DFT results

Q: What does DFT-r2SCAN give for ordered ZnSe<sub>0.5</sub>Te<sub>0.5</sub> (P3m1, #156)?
A: The ΔE<sub>f</sub> is -0.67 eV/atom.

Task: estimate the SCAN result for PtNi3SiGe3 (Pm) (remark: doubtful: it includes the strain energy of another functional's geometry).
Answer: ΔE<sub>f</sub> -0.46 eV/atom

Q: What does DFT (LDA) give for ZrSnS<sub>4</sub> (zirconium tin sulfide) (P2/m, #10)?
A: The ΔE<sub>f</sub> is -1.03 eV/atom.

Q: What does PBE+D3(BJ) give for Na<sub>4</sub>SrTe<sub>2</sub>F<sub>2</sub> (P4/mmm, #123)?
A: The ΔE<sub>f</sub> is -1.60 eV/atom.

Q: What does PET-MAD-S 1.6 (machine-learned potential) give for intermetallic Nb<sub>3</sub>Mo<sub>5</sub> (C2/m, #12)?
A: The ΔE<sub>f</sub> is -0.04 eV/atom.

Q: What does r²SCAN+rVV10 give for MoTiSTe<sub>3</sub> (P3m1, #156) (remark: doubtful: it includes the strain energy of another functional's geometry)?
A: The ΔE<sub>f</sub> is -0.68 eV/atom.

Q: What does DFT-PBEsol give for NbCrCSi (Pmm2, #25)?
A: The ΔE<sub>f</sub> is -0.09 eV/atom.

Task: estimate the vdW-DF-cx result for SbFeO<sub>3</sub> (P4mm, #99) (remark: doubtful: it includes the strain energy of another functional's geometry).
Answer: ΔE<sub>f</sub> -1.31 eV/atom

Task: estimate the DFT-PBE result for TcN (Pm-3m).
Answer: ΔE<sub>f</sub> -0.07 eV/atom

Q: What does DFT-PBE give for CdZnV<sub>2</sub>O<sub>7</sub> (cadmium zinc vanadium oxide) (C2, #5) (remark: doubtful: it includes the strain energy of another functional's geometry)?
A: The ΔE<sub>f</sub> is -1.96 eV/atom.

Task: estimate the DFT-PBEsol result for Hf2TiVO8 (Cm).
Answer: ΔE<sub>f</sub> -3.07 eV/atom

Q: What does SevenNet-l3i5 (machine-learned potential) give for MnTe (Fm-3m) (remark: not the ground state)?
A: The ΔE<sub>f</sub> is -0.08 eV/atom.
Measurements on MnTe (P63/mmc) find a formation enthalpy of -109 kJ/mol, or -0.563 eV per atom (at 298 K, from electromotive forces at 300–450 K).

Task: estimate the PET-OMAD-S (machine-learned potential) result for ordered In<sub>0.5</sub>Ga<sub>0.5</sub>P<sub>0.75</sub>Sb<sub>0.25</sub> (Cmm2, #35).
Answer: ΔE<sub>f</sub> -0.19 eV/atom

Task: estimate the PET-MAD-S 1.6 (machine-learned potential) result for Al<sub>4</sub>NPSb<sub>2</sub> (R3m, #160).
Answer: ΔE<sub>f</sub> -0.25 eV/atom

Q: What does optB88-vdW give for alpha′-Ag3In (Pm-3m) (remark: doubtful: it includes the strain energy of another functional's geometry)?
A: The ΔE<sub>f</sub> is -0.02 eV/atom.

Task: estimate the RPBE result for Ga<sub>3</sub>PAsSb (P3m1, #156).
Answer: ΔE<sub>f</sub> -0.28 eV/atom